Calculations on a neutral missing O atom (site 2 of 3) in monoclinic Li2 Mn1 O6 Te1 (C2, no. 5) (30-atom cell, from the pure elements) with r2SCAN+rVV10 (remark: doubtful: it includes the strain energy of another functional's geometry) yield an E_f of 2.8 eV. Calculations on the (110) surface of NiSbTe (P213) (8.9 Å film) with PBEsol yield a surface energy per unit area of 0.8 J/m^2. Calculations on trigonal Co1 Ir2 Ru3 (P-3m1, no. 164) with PBEsol yield an elastic stiffness c13 of 148.8 GPa, an elastic stiffness c33 of 667.2 GPa, an elastic stiffness c44 of 188.4 GPa, a max. atomic spin moment m_s of 1.279 μB and a Hill-averaged Poisson ratio of 0.233. With PET-OMAD-S (machine-learned potential), we obtain for orthorhombic Cu4 Hf2 Si4 Ti1 (Immm, no. 71) a Voigt–Reuss–Hill shear modulus of 73.53 GPa, an aggregate Young's modulus Y (VRH) of 188.3 GPa, a Γ-point frequency of the computational cell's topmost phonon branch of 402.9 cm⁻¹, an enthalpy of mixing ΔH_mix from the Immm end members Hf3Cu4Si4 and Ti3Cu4Si4 of 11.63 meV atom⁻¹, a Hill-averaged Poisson ratio of 0.281 and a longitudinal wave velocity of the polycrystalline aggregate of 5.397 km/s. Calculations on Cl substituting for C in cubic Ag1 B1 C4 N4 (P-43m, no. 215) (6.25% Cl) with LDA yield a theoretical E_LUMO − E_HOMO of 0.556 eV. With mBEEF, we obtain for a neutral missing Pd atom in cubic Lu1 Na1 O8 Pd6 (Pm-3, no. 200) (32-atom cell, from the pure elements) (remark: doubtful: it includes the strain energy of another functional's geometry) an E_f of 1.0 eV. Calculations on a neutral vanadium-on-Co antisite in cubic Co1 Mo1 V2 (Fm-3m, no. 225) (32-atom cell, from the pure elements) with PBEsol yield an E_f of -0.3 eV. With EAM (force field), we obtain for the (001) surface of Ta3W4 (I4/mmm) (11.3 Å film) a surface energy per unit area of 2.4 J/m^2. Calculations on BaNb2O6 (Pbam) with SevenNet-0 (machine-learned potential) yield a volume per atom of 15 Å³ per atom. In experiments on BaNb2O6 (P21/c), the volume is 13.86 Å³/atom (diffraction). With rev-vdW-DF2, we obtain for monoclinic Au1 Sn2 (C2/c, no. 15) a near-Fermi-level density of states (DOS, window half-width ≈ 0.4 eV) of 0.440 states/eV per atom. With r2SCAN, we obtain for a neutral Pt self-interstitial in tetragonal Mg1 Pt2 Sc2 (P4/mbm, no. 127) (30-atom cell) a maximum change in position of a host atom of 1.370 Å. With PBEsol, we obtain for orthorhombic N2 Ti3 Zr1 (Amm2, no. 38) a near-Fermi-level density of states (DOS, window half-width ≈ 0.4 eV) of 0.534 states/eV per atom. With r2SCAN, we obtain for the (0001) surface of Bi (P63/mmc) (10.4 Å film) (remark: doubtful) a near-Fermi-level density of states (DOS, window half-width ≈ 0.2 eV) of 0.368 states/eV per atom. Calculations on the (10-10) surface of hexagonal Al3 Ca3 Ge2 Zn1 (P-62m, no. 189) (18.1 Å film) with HISS yield a near-Fermi-level density of states (DOS, window half-width ≈ 0.2 eV) of 0.256 states/eV per atom. With HSE06, we obtain for the (11-20) surface of CsNiCl3-type RbCoCl3 (10.4 Å film) (remark: doubtful: the cell's symmetry or starting geometry may have kept it from a lower structure) a theoretical band-gap energy of 3.7 eV. Calculations on P substituting for S in rhombohedral Ag3 S1 Se3 V1 (R3m, no. 160) (1 in 4) with r2SCAN yield a theoretical largest eigenvalue gap in the neighborhood of the Fermi level of 0.582 eV and a theoretical E_LUMO − E_HOMO of 0.000 eV.